Calculated properties

* 3R graphite (carbon), (0001) plane strained biaxially by -1.6%: SCAN+rVV10 volume 8.4 Å³/atom; vs lab value: unstrained C (R-3m): volume = 8.74 Å³/atom (diffraction)